ordered Ge0.25Sn0.125Si0.625 in R3m, no. 160 by PET-OMAD-S (machine-learned potential) => average volume per atom 22.2 Å³/atom
nisbite (nickel diantimonide), (010) slab, 12.7 Å slab by DFT (r2SCAN) (remark: doubtful: it includes the strain energy of another functional's geometry) => surface energy σ 0.85 J/m²
tetragonal yttrium oxide fluoride(100), 3.8 Å slab by DFT (LDA) => electron affinity 1.83 eV
CeSi (cerium monosilicide) in Pnma, no. 62, (010) slab, 5.8 Å slab by PET-OMat-S (machine-learned potential) => surface energy σ 0.79 J/m²
rock-salt SrS in Fm-3m by DFT (PBE) => calculated band-gap energy 2.36 eV [experiment: band gap 4.1 eV]
ordered Si0.5Sn0.125Ge0.375 in P-43m, no. 215 by DFT (PBEsol) => maximum zone-centre phonon frequency ω_max of the modelled cell 389.2 cm^-1, SiSn–SiGe mixing energy (F-43m endmembers as reference) 28.41 meV atom⁻¹
ordered Ba0.5Sr0.5FI(010) in P21/m, no. 11, 9.1 Å slab by DFT (PBE) => ionization potential 5.94 eV
Al3C3In in P-6m2, no. 187, tin substitutional on indium (Sn_In), 1 out of 4 by DFT (PBE) => D(E) averaged from about 0.4 eV below to about 0.4 eV above EF 0.268 states/eV per atom
ordered Si0.5Ge0.5 in Cm, no. 8 by PET-OMat-S (machine-learned potential) => ΔHf 0.02 eV per atom
3R-niobium disulphide, two-dimensional crystal, N = 3 layers by DFT (LDA) => vacuum work function 6.45 eV
ordered Sn0.3Ge0.4Si0.3 in Cm, no. 8, phosphorus substitutional on silicon (P_Si) (site 2 of 3), 1 out of 9 by DFT (PBEsol) (remark: doubtful: the k-mesh, or the interpolation on it, may be too coarse) => substitution energy E_sub -0.11 eV
Ge2NiRu(010) in Pmn21, no. 31, 16.8 Å slab by PET-OMat-S (machine-learned potential) => surface energy σ 1.99 J/m²
Si4TiV in P21/m, no. 11, zinc substitutional on silicon (Zn_Si) (site 3 of 4), 12.5% Zn doping by DFT (LDA) => D(E) averaged from about 0.4 eV below to about 0.4 eV above EF 0.350 states/eV per atom
orthorhombic molybdenum digermanide(100), 12.6 Å slab by DFT (PBEsol) => surface energy σ 2.05 J/m²
ordered Na0.5Li0.5Ta0.5Nb0.5O3 in R3, no. 146 by SCAN => calculated band-gap energy 3.60 eV
N3NbTa2(10-10) in P-62m, no. 189, 4.5 Å slab by optB88-vdW => D(E) averaged from about 0.2 eV below to about 0.2 eV above EF 1.014 states/eV per atom
Al3As5Ga3Sb in P3m1, no. 156, selenium substitutional on arsenic (Se_As) (site 3 of 5), 1 out of 15 by DFT (PBEsol) (remark: doubtful: it includes the strain energy of another functional's geometry) => substitution energy E_sub 0.16 eV
In2GaSbAs2 in P3m1, Ge substituting for Ga (next to 3 As and 1 Sb), 1 in 6 by HSE06+D3(BJ)-ATM (remark: doubtful) => net spin magnetic moment per cell 0.500 μB, highest spin magnetic moment among all atomic sites 0.048 μB
Mg3P2 (trimagnesium diphosphide) in Pn-3m, no. 224, (111) slab, 3.5 Å slab by PBE+D3 => calculated band-gap energy 1.23 eV [experiment: bulk Mg3P2 (Ia-3): band gap 1.6 eV (approximate value)]
AsPSiZn, thin (11-20)-oriented layer, roughly 8 angstroms thick, using the ordered phase's crystallographic axes, outermost arsenic atoms replaced by bismuth by hybrid DFT (HSE06) => calculated minimum direct energy gap 0.391 eV
ordered AgBr0.25Cl0.75 in Pm-3m, no. 221 by DFT (LDA) => AgCl–AgBr mixing energy (Fm-3m endmembers as reference) 7.682 meV atom⁻¹
AgAu3In(11-20) in P3m1, no. 156, 6.9 Å slab by DFT (PBE) => vacuum work function 4.58 eV
MnFe2Co in P4mm, (110) surface, 3.9 Å film by DFT (r2SCAN) => magnetic moment 2.83 Bohr magnetons per atom
Y2O3 (yttrium(III) oxide) in R-3c, no. 167, arsenic substitutional on oxygen (As_O), 1 out of 18 by DFT (LDA) => ⟨dNN⟩ (dopant site, 4-fold coordination) 2.937 Å, volume change per atom 6.399 %